* LiMnPO4 [#33]: r2SCAN maximum local magnetic moment 4.06 μ_B, μ_0M 0.00 T, min(E_non-FM) − E_FM -4 meV per magnetic atom [experiment: LiMnPO4 (olivine, Pnma): ordered moment = 4.29 μB (for Mn)]
* KMoO3 (potassium molybdenum oxide) [#221]: r2SCAN (remark: the magnetic order is undecided) maximum local magnetic moment 0.08 μ_B, μ_0M 0.03 T, absolute spin polarisation at the Fermi level 4 %, min(E_non-FM) − E_FM 0.0 meV per magnetic atom
* Eu2MgH6 [P-3m1]: r2SCAN maximum local magnetic moment 6.70 μ_B, μ_0M 1.60 T, min(E_non-FM) − E_FM 17 meV per magnetic atom
* cubic SrMoO3 [#221]: r2SCAN maximum local magnetic moment 0.78 μ_B, μ_0M 0.00 T, absolute spin polarisation at the Fermi level 0.0 %